According to r2SCAN meta-GGA, magnesium sulphide (MgS) (space group P6_3mc, no. 186) has a theoretical smallest direct gap of 4.14 eV.

According to r2SCAN meta-GGA, the copper telluride Cu3Te2 (space group P-42_1m, no. 113) has a PDOS(EF) of copper 3d orbitals per eV per atom of Cu of 0.45, a PDOS(EF) of tellurium 5s orbitals per eV per atom of Te of 0.014 and a PDOS(EF) of tellurium 5p orbitals per eV per atom of Te of 1.17.

According to HSE06 hybrid DFT, Na2LiAlH6 (space group Fm-3m) has a theoretical smallest direct gap of 3.91 eV and a theoretical electronic band gap Eg with SOC included of 3.79 eV.

At the r²SCAN+SOC level, GeAs2Te4 (space group R-3m) shows a VB spin splitting of 0.00 meV, a valence-band linear Rashba/Dresselhaus spin-splitting coefficient of 0.00 eV Å, a conduction-band spin splitting of 0.00 meV and a spin-splitting coefficient α for conduction electrons of 0.00 eV Å.

According to r2SCAN meta-GGA, Zr3TiSb4 (space group R3) has a wavelength of the reflectance dip of 430 nm and a reflectance at the dip of 44 %.

At the r²SCAN+rVV10 level, Nb(AsF6)F4 (space group P-1, no. 2) shows a me*[100] of 3.7 m_e.

According to r2SCAN meta-GGA, Sr(PF6)F (space group P-1, no. 2) has an energy separation ΔE to the next valence band of 0.05 eV.

According to r²SCAN+rVV10, the cesium lanthanum holmium selenide Cs3LaHo2Se6 (space group C2/m, no. 12) (remark: 4f levels left out) has an energy above the convex hull of 9 meV atom⁻¹ and a ρ_calc of 5.64 g/cm³.

At the r²SCAN+U+rVV10 level, the manganese protactinium iodide MnPaI6 (space group C2/m, no. 12) shows a magnetization of 0.22 T.

At the r²SCAN+U level, Fr2CuCr4O14·2H2O (space group P-1, no. 2) shows a theoretical smallest direct gap of 2.45 eV and a theoretical electronic band gap Eg with SOC included of 2.45 eV.

At the r²SCAN+rVV10 level, KAuSe (space group Cmcm) shows an energy above the convex hull of 0.0 meV atom⁻¹, a cohesion energy of 3.28 eV atom⁻¹, a ρ_calc of 6.11 g/cm³ and a formation energy with SOC of -0.788 eV atom⁻¹.

At the r²SCAN+rVV10 level, C13H15NO2 (space group P-1, no. 2) shows an elastic stiffness C44 of 9.4 GPa, an elastic stiffness C55 of 7.4 GPa, an elastic stiffness C66 of 8.2 GPa, an elastic stiffness C14 of 1.2 GPa, an elastic stiffness C15 of 2.8 GPa and an elastic stiffness C16 of 2.2 GPa.

According to r2SCAN meta-GGA, IrPt4Cu3 intermetallic (space group I4/mmm, no. 139) has a Bader partial charge averaged over Ir sites of 0.04 e, a Bader partial charge averaged over Pt sites of -0.32 e and a Bader partial charge averaged over Cu sites of 0.41 e.

At the r²SCAN+U+rVV10 level, the rubidium cobalt vanadium chloride RbCoVCl6 (space group C2, no. 5) shows a dNN(V–Cl) of 2.37 Å, a dNN(Co–Cl) of 2.43 Å and a dNN(Rb–Cl) of 3.22 Å.

According to r2SCAN meta-GGA, BaAu2Sn4 intermetallic (space group P4_2/mnm, no. 136) has a number of electrons in occupied 5p states per Sn atom of 2.7 and a barycentre of the filled part of the Sn 5p band referenced to the Fermi energy of -3.24 eV.

According to r2SCAN meta-GGA, CePt5 (space group P6/mmm) has a closest Pt–Pt contact distance of 2.69 Å and a dNN(Ce–Pt) of 3.11 Å.

At the r²SCAN+U level, NaVO(PO4) (space group Pnma) shows a V/N of 11.4 Å3/atom. In the lab, NaVO(PO4) (P21/c) shows a volume of 11.10 Å³/atom (293 K, diffraction).

At the r²SCAN+rVV10 level, CH6BeCl3P (space group Pc, no. 7) shows an energy above the convex hull of 0.0 meV atom⁻¹, a cohesion energy of 3.44 eV atom⁻¹ and a ρ_calc of 1.66 g/cm³.

At the r2SCAN meta-GGA level, MgIn (space group I41/amd) shows a width of the energy range where the principal components of Re ε differ in sign of 0.00 eV and a ⟨ε2^inter⟩ (800–2500 nm) of 56.

At the r2SCAN meta-GGA level, the cesium potassium iron hydride CsK2FeH6 (space group I4/mmm, no. 139) shows a number of electrons in occupied 1s states per H atom of 1.4 and a centroid of the occupied H 1s PDOS (E_VBM = 0) of -3.15 eV.

At the r²SCAN+U+rVV10 level, FeSbO2Br (space group P2_1, no. 4) shows an n-type DOS effective mass of 9.7 m_e, an effective DOS Nc (T = 300 K) of 7.5e+20 cm^-3, an energy separation to the next conduction band of the same spin of 0.07 eV, a mh of 2.6 m_e, a hole density-of-states effective mass of 4.3 m_e and an effective density of states at the valence band edge at room temperature of 2.2e+20 cm^-3.

At the r2SCAN meta-GGA level, the palladium indium telluride PdInTe (space group F-43m, no. 216) shows an E_f of -0.36 eV atom⁻¹.

At the r2SCAN meta-GGA level, the sodium aluminum titanium oxide NaAlTi3O8 (space group Cm, no. 8) shows an electron effective mass m* of 3.70 m_e.

At the HSE06 hybrid DFT level, ordered In0.5Ga0.5F2 (space group C2/c, no. 15) shows a theoretical band-gap energy of 2.87 eV.

At the r²SCAN+rVV10 level, C18H17NO4 (space group P2_1, no. 4) shows a V/N of 9.1 Å3/atom.

At the r²SCAN+rVV10 level, Ba3SbP (space group P21/c) shows an elastic stiffness C46 of 2.8 GPa.

At the r2SCAN meta-GGA level, lithium aluminum sulfate (LiAl(SO4)2) (space group C2/m, no. 12) shows an energy above the convex hull of 18 meV atom⁻¹, a cohesion energy of 4.82 eV atom⁻¹ and a ρ_calc of 2.90 g/cm³.

According to HSE06 hybrid DFT, Ba5Si2N6 (space group C2/c, no. 15) has a theoretical band-gap energy of 1.99 eV.

At the r2SCAN meta-GGA level, Cr2Ni3Pt3 (space group Pmmm) shows an elastic stiffness C11 of 274 GPa, an elastic stiffness C12 of 156 GPa, an elastic stiffness C13 of 156 GPa, an elastic stiffness C22 of 314 GPa, an elastic stiffness C23 of 153 GPa and an elastic stiffness C33 of 283 GPa.

At the r²SCAN+SOC level, C11H12Cl3N2O2PS (space group P-1) shows a VB spin splitting of 0.00 meV, a valence-band linear Rashba/Dresselhaus spin-splitting coefficient of 0.00 eV Å, a conduction-band spin splitting of 0.00 meV and a spin-splitting coefficient α for conduction electrons of 0.00 eV Å.

According to HSE06 hybrid DFT, the potassium molybdenum fluoride K3MoF7 (space group Cm, no. 8) has a theoretical smallest direct gap of 3.88 eV.

At the r2SCAN meta-GGA level, PdCu2 (space group C2/m) shows a lightness in the CIE L*a*b* color space of 83, a CIELAB a* of 1, a CIELAB b* of 5 and a chroma (C*ab) of 6.